Calculated properties

[r²SCAN] CaNb4O6 (P4/mmm): bulk modulus B = 202 GPa
[r²SCAN] Mn2SiO5 (C2/c): ρ = 4.08 g/cm^3, energy above the convex hull of competing phases = 58 meV/atom, cohesive energy = 5.54 eV per atom
[r²SCAN] CuIn2WO4 (R3): net spin moment = 0.00 μB/atom
[r²SCAN+rVV10] Fe2SBr2 (Cmcm): ρ = 4.09 g/cm^3, energy above the convex hull of competing phases = 19 meV/atom, cohesive energy = 3.79 eV per atom
[r²SCAN] gallium monoxide (Pnnm): formation energy from the elements = -1.73 eV per atom
[r²SCAN+U] CdI2-type manganese dioxide: net spin moment = 1.00 μB/atom
[r²SCAN+U+rVV10] Rb7Mn2I11 (P1): ρ = 3.93 g/cm^3, energy above the convex hull of competing phases = 31 meV/atom
[r²SCAN] Fe4CN3 (P-43m): largest atomic magnetic moment = 2.78 Bohr magnetons, μ0M = 0.00 T, abs(P(EF)) = 0.00 %, min(E_non-FM) − EFM = -36.7 meV per magnetic atom
[r²SCAN] CaFeC2 (Cc): calculated band gap = 0.26 eV
[PBEsol+DMFT at 600 K with a fixed double counting, paramagnetic] iron digermanide (P4/mmm), double counting: fixed, bands: pbesol, kelvin: 600: DMFT-calculated electronic gap of the paramagnet = 0.0 eV, DMFT mass enhancement = 1.90, DMFT Sommerfeld coefficient per mole of formula units = 10.0 mJ/(mol K²), max. long-lived local moment mz (DMFT, PM phase) = 0.60 Bohr magnetons, largest instantaneous local magnetic moment along one axis from DMFT = 1.81 Bohr magnetons; vs measured: FeGe2 (I4/mcm): band gap = 0 eV (metallic, no gap)
[r²SCAN] Gd3In5S12 (P3m1): shear modulus = 16 GPa, elastic modulus = 41 GPa
[the RPA on the bulk modulus (on r²SCAN's orbitals)] Zr5BN4 (I4/m): B0 (RPA) = 250 GPa